Simulation summary

Crystal	Symmetry	observed	Theory	Remark	Result
Ba₂Cs₄As₂Te	I4/mmm	-	PBE	-	ρ 3.92 g cm⁻³; energy above the convex hull of competing phases 18 meV atom⁻¹; cohesive energy per atom 2.51 eV atom⁻¹
skippenite (Bi2TeSe2)	R-3m	density = 7.94 g/cm³ (skippenite, calculated from X-ray cell); Bi2TeSe2 (alloy, R-3m): band gap = 0.25 eV (ARPES at 10-80 K)	HSE06+D3	-	theoretical minimum direct energy gap 1.04 eV; ρ 8.07 g cm⁻³
CoCa₂O₄	I4/mmm	-	r2SCAN	the magnetic order is undecided	magnetic moment per atom 0.00 Bohr magnetons per atom
Al₂Ti₂ZrHf	P6̄m2	-	r2SCAN	-	average volume per atom 18.3 Å^3/atom
VSnCuS₄	Imma	-	r2SCAN	-	highest magnetic moment on any atom 1.72 μB; saturation magnetisation μ_0M_s 0.00 T; absolute value of the spin polarization at EF 0.0 %; lowest energy among non-FM spin configurations, referenced to FM -37 meV per magnetic atom
PdNiTi₂	Pmmn	-	r2SCAN	-	theoretical bandgap energy 0.00 eV
Tc2P3	C2/m	-	r2SCAN	-	ρ 6.69 g cm⁻³; energy above the convex hull of competing phases -6 meV atom⁻¹; cohesive energy per atom 5.13 eV atom⁻¹; electronic DOS g(EF) 0.27 per eV per atom
AgCsTe	I4/mmm	-	HSE06	-	theoretical minimum direct energy gap 2.52 eV